Ca$_2$IrInN (space group P4/mmm) was studied in PET-OMat-S (machine-learned potential), where its formation energy equals -0.58 eV per atom.

Ca2AuGa3 (space group Cm) was studied in DFT-r2SCAN, where its density of states within about 0.2 eV of the Fermi energy equals 0.395 states/eV per atom.

Within revTPSS, orthorhombic WB is found to have a density of states within about 0.2 eV of the Fermi energy of 0.399 states/eV per atom and a Fermi-surface average of v$_F$ of 6.669 10⁵ m/s.

AgCu$_3$ (space group Pmmm) was studied in DFT-PBEsol, where its incompressibility equals 149 GPa.

Within r²SCAN+D3(BJ), ordered HgSe$_{0.4}$Te$_{0.6}$ (space group R3m) (remark: doubtful: it includes the strain energy of another functional's geometry) is found to have a formation energy of -0.18 eV per atom.

Sc$_2$RhZn$_3$ (space group R-3m) was studied in DFT-r2SCAN, where its c-axis resistivity–mean free path product equals 11.08 10⁻¹⁶ Ω m².

Within DFT-r2SCAN, Li2GeO3 (space group Cmc21) (on the lattice of Li2SiO3) is found to have a mean distance to the closest neighbouring atom of 1.773 angstrom and a mean Ge-site bond distance (CN = 4) of 1.757 angstrom.

Within DFT-HSE06, HfAg5 (space group P4/mmm) (+2% biaxial strain in the (001) plane) (remark: without LO-TO splitting) is found to have a top zone-centre optical mode of 155 cm⁻¹.

Within DFT-HSE06, Ag$_2$Pb$_2$BrCl$_5$ (space group Cm) is found to have a calculated energy gap of 3.75 eV.

Within DFT-r2SCAN, Mg$_6$RhAg (space group I4/mmm) is found to have a unit cell dimension a of 4.592 angstrom, a length of lattice vector c of 14.54 angstrom, a mass density of 3.862 g/cc and a mean distance to the closest neighbouring atom of 2.828 angstrom.

Within rVV10, InSb$_3$STe$_2$Se$_3$ (space group Cm) is found to have a maximum zone-centre phonon frequency ω$_{max}$ of the modelled cell of 191.0 cm⁻¹ and a mixing energy relative to InSb$_3$STe$_5$ and InSb$_3$SSe$_5$ in the Cm structure of -1.779 meV/atom.

Within DFT-PBEsol, BaMg$_2$Zn$_2$ (space group Cmmm) is found to have a lowest zone-center optical phonon frequency (negative if imaginary) of 56.49 cm⁻¹.

monoclinic WO$_3$ (space group P2$_1$/c) was studied in DFT-HSE06 (remark: doubtful), where its average volume per atom equals 13.8 Å³/atom. Measurements on it find a volume of 13.24 Å³/atom (diffraction).

ordered Sc$_{0.625}$In$_{0.375}$N (space group Pmmm) was studied in DFT-r2SCAN (remark: without LO-TO splitting), where its top zone-centre optical mode equals 626 cm⁻¹.

SrAlB2O6 (space group R-3) was studied in MACE-MPA-0 (machine-learned potential), where its lowest zone-center optical phonon frequency (negative if imaginary) equals 100.1 cm⁻¹.

Within DFT-HSE06, Ti$_6$Si$_2$C (space group P-62m) is found to have a density of states within about 0.2 eV of the Fermi energy of 0.274 states/eV per atom.

InP$_3$Sb$_4$ (space group Cm) (same cell size and shape as InB$_3$Sb$_4$) was studied in DFT-r2SCAN, where its mean distance to the closest neighbouring atom equals 2.545 angstrom and its mean P-site bond distance (CN = 4) equals 2.525 angstrom.

K$_2$SiCl$_6$ (space group Fm-3m) was studied in DFT-r2SCAN (remark: doubtful), where its m$_h$* (harmonic average over directions) equals 1.442 mₑ.

GaAl$_2$N$_3$ (space group P6$_3$mc) ((0001) biaxial strain, ε = +1%) was studied in DFT-r2SCAN, where its lowest zone-center optical phonon frequency (negative if imaginary) equals 90.26 cm⁻¹, its average κ$_L$ at room temperature equals 147.9 W m-1 K-1, its in-plane (⊥ c) lattice thermal conductivity at room temperature equals 176.2 W m-1 K-1, its c-axis κ$_{lat}$ at room temperature equals 91.29 W m-1 K-1 and its isotropic average of the lattice thermal conductivity tensor at room temperature in the absence of isotopic disorder equals 154.8 W m-1 K-1.

Within DFT-r2SCAN, BaMgAu$_2$ (space group R-3m) is found to have a density of states within about 0.2 eV of the Fermi energy of 0.489 states/eV per atom and a Fermi-surface average of v$_F$ of 6.252 10⁵ m/s.

Ti$_6$NbMoC$_4$ (space group R3m) was studied in SevenNet-l3i5 (machine-learned potential), where its elastic modulus C$_{44}$ equals 68.60 GPa, its Voigt-Reuss-Hill Poisson ratio ν$_{VRH}$ equals 0.311, its aggregate compressional wave velocity V$_P$ equals 6.771 km/s, its aggregate shear-wave velocity V$_S$ equals 3.544 km/s and its θ$_D$ from elastic constants equals 499.2 K.

GaBrI$_2$ (space group Cm) was studied in PET-OMAD-S+D3(BJ) (machine-learned potential), where its shear modulus (VRH average) equals 7.72 GPa, its VRH-averaged elastic modulus E equals 19.55 GPa and its Voigt-Reuss-Hill Poisson ratio ν$_{VRH}$ equals 0.266.

Within DFT-r2SCAN, K$_2$OsO$_2$Br$_3$Cl (space group Fmm2) is found to have a maximum zone-centre phonon frequency ω$_{max}$ of the modelled cell of 957.5 cm⁻¹.

InAl4As4Sb (space group R3m) was studied in PET-OMat-S (machine-learned potential), where its incompressibility equals 58 GPa.

Within DFT-r2SCAN, AgInRuH$_6$ (space group P312) is found to have a m$_h$* (harmonic average over directions) of 0.604 mₑ.

Mg$_2$Hg$_2$Se$_3$Te (space group P3m1) ((0001) biaxial strain, ε = +1%) was studied in HSEsol, where its calculated energy gap equals 0.79 eV.

Ti$_3$CuAl$_2$ (space group P4/mmm) was studied in DFT-PBEsol, where its incompressibility equals 127 GPa.

Within DFT-PBEsol, 1T-PdTe$_2$ (uniaxially strained by -2.25% along [0001], zero transverse strain) (remark: without LO-TO splitting) is found to have a top zone-centre optical mode of 188 cm⁻¹.

Mg$_3$Hg$_2$ZnS$_6$ (space group P3m1) was studied in DFT-r2SCAN, where its conduction-band effective mass equals 0.19 mₑ.

Within DFT-r2SCAN, CsKRbBiF$_6$ (space group R3) (remark: doubtful: the cell and its end members may not have kept one structure) is found to have a mixing energy relative to CsRb$_2$BiF$_6$ and CsK$_2$BiF$_6$ in the R3 structure of -8.779 meV/atom.

Within r²SCAN+rVV10, ZrMoSe$_3$Te (space group P3m1) ((0001) biaxial strain, ε = -1%) is found to have a (0001) out-of-plane strain of 0.582 %.

Mg$_2$Al$_2$S$_3$Te$_2$ (space group P-3m1) was studied in r²SCAN+D3(BJ), where its formation energy equals -1.19 eV per atom.